Simulation summary

When antifluorite dicalcium germanide is calculated with r2SCAN+rVV10, the atomic volume is 30.3 Å³ per atom. Experimentally, Ca2Ge (P63mc) has a volume of 31.39 Å³/atom (diffraction).